trigonal ordered MoS1.5Se0.5 [P3m1, no. 156]
functional: GFN1-xTB (tight binding)
remark: doubtful: it relaxed to a cell whose proportions differ from the given one's by over 8%
calculated electronic band gap: 0.76 eV
measured: MoS1.5Se0.5 (alloy, P63/mmc): optical gap 1.79 eV (1 layer, photoluminescence)

Sn2SiGeO8 [Pm]
functional: DFT-r2SCAN
calculated electronic band gap: 1.83 eV

Y2ScInN4 [I4/mmm]
functional: PBE0
calculated electronic band gap: 2.03 eV

HfZrO4 [P-4m2], +2% biaxial strain in the (001) plane, other dimensions held
functional: DFT-PBEsol
calculated electronic band gap: 3.87 eV

PdAl [Pm-3m], on the lattice of PdIn
functional: DFT-r2SCAN
calculated electronic band gap: 0.00 eV

Li2LaNdO4 [I-4m2]
functional: DFT-PBEsol
calculated electronic band gap: 0.00 eV

trigonal ordered MoSe1.5Te0.5 [P3m1, no. 156]
functional: TASK
calculated electronic band gap: 0.85 eV
measured: MoSe1.5Te0.5 (alloy, P63/mmc): optical gap 1.42 eV (1 layer, photoluminescence peak)

rhombohedral In2O3, +4.5% shear deformation between [1-100] and [0001]
functional: DFT-PBEsol
calculated electronic band gap: 1.08 eV
measured: unstrained In2O3 (corundum (α), R-3c): optical gap 3.7 eV